First-principles data

According to DFT-r2SCAN, ordered Ga0.2Al0.8P0.8Sb0.2 (R3m, No. 160) has a cell parameter a of 3.960 angstrom, a lattice parameter c of 48.74 angstrom, a crystallographic density Dx of 3.186 g/cm^3 and a ⟨dNN⟩ of 2.391 angstrom.
According to r2SCAN+D3(BJ), ordered Sb2Se1.25S0.25Te1.5 (Cm, No. 8) (ε_[100] = -1.5%, uniaxial) has a cell parameter a of 39.20 angstrom, a unit-cell parameter b of 4.152 angstrom, a lattice parameter c of 7.200 angstrom, a crystallographic density Dx of 6.151 g/cm^3, a ⟨dNN⟩ of 2.866 angstrom and a distance from selenium to the closest atom in its first coordination shell of 2.762 angstrom.
At the DFT-r2SCAN level, MgTiRh4Zn2 (P4/mmm, No. 123) shows a cell parameter a of 4.272 angstrom, a lattice parameter c of 6.074 angstrom, a crystallographic density Dx of 9.207 g/cm^3, a ⟨dNN⟩ of 2.613 angstrom, a distance from titanium to the closest atom in its first coordination shell of 2.604 angstrom and a distance from titanium to the furthest atom in its first coordination sphere of 2.604 angstrom.
In the lab, SbNO2F6 (Cmmm) shows a = 6.812, b = 7.352, c = 5.566 Å (150 K, X-ray diffraction, on the paper's own axes). At the HSE06+D3 level, SbNO2F6 (Cmmm) (at 4 GPa) shows a cell parameter a of 6.727 angstrom, a lattice parameter c of 5.488 angstrom, a crystallographic density Dx of 3.888 g/cm^3, a ⟨dNN⟩ of 1.656 angstrom, a distance from antimony to the closest atom in its first coordination shell of 1.878 angstrom and a distance from antimony to the furthest atom in its first coordination sphere of 1.892 angstrom.
According to DFT-r2SCAN, Ti9Zn3CN2 (P-3m1, No. 164) has a cell parameter a of 5.811 angstrom, a lattice parameter c of 7.105 angstrom, a crystallographic density Dx of 5.330 g/cm^3 and a ⟨dNN⟩ of 2.221 angstrom.
According to DFT-HSE06, InAlPAs (P3m1) (+1.5% uniaxial strain along [1-100]) has a cell parameter a of 4.112 angstrom, a lattice parameter c of 6.719 angstrom, a crystallographic density Dx of 4.224 g/cm^3, a ⟨dNN⟩ of 2.480 angstrom, a distance from arsenic to the closest atom in its first coordination shell of 2.454 angstrom and a distance from arsenic to the furthest atom in its first coordination sphere of 2.577 angstrom.
At the r2SCAN+D3(BJ) level, ordered WReS2.5Te1.5 (P3m1, No. 156) shows a cell parameter a of 3.235 angstrom, a lattice parameter c of 26.43 angstrom, a crystallographic density Dx of 8.894 g/cm^3 and a ⟨dNN⟩ of 2.508 angstrom.
At the DFT-HSE06 level, BaCa2GaO4F (I4/mcm, No. 140) shows a cell parameter a of 6.657 angstrom, a lattice parameter c of 11.15 angstrom, a crystallographic density Dx of 4.976 g/cm^3, a ⟨dNN⟩ of 2.134 angstrom, a distance from barium to the closest atom in its first coordination shell of 2.788 angstrom and a distance from barium to the furthest atom in its first coordination sphere of 2.848 angstrom.
According to DFT-r2SCAN, V3In2 (R-3m, No. 166) (under an applied pressure of 2 GPa) has a cell parameter a of 4.517 angstrom, a lattice parameter c of 13.66 angstrom, a crystallographic density Dx of 7.892 g/cm^3, a ⟨dNN⟩ of 2.624 angstrom and a mean V-site bond distance (CN = 14) of 2.942 angstrom.
Experiment gives CuAlSe2 (chalcopyrite, I-42d) a density of 4.7 g/cm³. At the DFT-r2SCAN level, copper aluminum diselenide (P4_2/m, No. 84) shows a cell parameter a of 5.856 angstrom, a lattice parameter c of 6.142 angstrom, a crystallographic density Dx of 3.918 g/cm^3 and a ⟨dNN⟩ of 2.308 angstrom.
Experiment gives NaCl (halite, Fm-3m) a density of 2.16 g/cm³ (298 K). According to DFT-r2SCAN, sodium chloride (R3m, No. 160) has a cell parameter a of 4.407 angstrom, a lattice parameter c of 41.42 angstrom, a crystallographic density Dx of 1.672 g/cm^3, a ⟨dNN⟩ of 2.661 angstrom, a distance from chlorine to the closest atom in its first coordination shell of 2.654 angstrom and a distance from chlorine to the furthest atom in its first coordination sphere of 2.681 angstrom.
At the DFT-r2SCAN level, Sn2Pb3Si3 (Amm2) (+0.75% biaxial strain in the (001) plane) shows a cell parameter a of 4.411 angstrom, a unit-cell parameter b of 9.019 angstrom, a lattice parameter c of 12.67 angstrom, a crystallographic density Dx of 6.217 g/cm^3, a ⟨dNN⟩ of 2.689 angstrom and a distance from lead to the closest atom in its first coordination shell of 2.662 angstrom.
According to DFT-r2SCAN, RuBi2O6 (C2/m) (-1.6% biaxial strain in the (100) plane) has a cell parameter a of 16.21 angstrom, a unit-cell parameter b of 3.725 angstrom, a lattice parameter c of 7.927 angstrom, a crystallographic density Dx of 8.703 g/cm^3, a ⟨dNN⟩ of 2.041 angstrom and a distance from bismuth to the closest atom in its first coordination shell of 2.275 angstrom.
Measurements on C23H12F3NO6S4 (P-1) find a = 7.927, b = 8.443, c = 18.761 Å (single crystal, 300 K, single-crystal X-ray diffraction, on the paper's own axes). According to rVV10, C23H12F3NO6S4 (P-1, No. 2) has a cell parameter a of 7.918 angstrom, a unit-cell parameter b of 7.946 angstrom, a lattice parameter c of 18.22 angstrom, a crystallographic density Dx of 1.778 g/cm^3 and a ⟨dNN⟩ of 1.266 angstrom.
According to DFT-r2SCAN, RhCu7 (P-6m2, No. 187) (under an applied pressure of 7.5 GPa) has a cell parameter a of 4.007 angstrom, a lattice parameter c of 7.165 angstrom, a crystallographic density Dx of 9.131 g/cm^3, a ⟨dNN⟩ of 2.324 angstrom, a distance from copper to the closest atom in its first coordination shell of 2.313 angstrom and a distance from copper to the furthest atom in its first coordination sphere of 2.619 angstrom.
At the DFT-PBEsol level, ordered In0.4Al0.6P0.2As0.8 (Imm2, No. 44) ((001) plane strained biaxially by +2%) shows a cell parameter a of 4.177 angstrom, a unit-cell parameter b of 4.188 angstrom, a lattice parameter c of 28.30 angstrom, a crystallographic density Dx of 4.301 g/cm^3, a ⟨dNN⟩ of 2.492 angstrom and a distance from aluminum to the closest atom in its first coordination shell of 2.423 angstrom.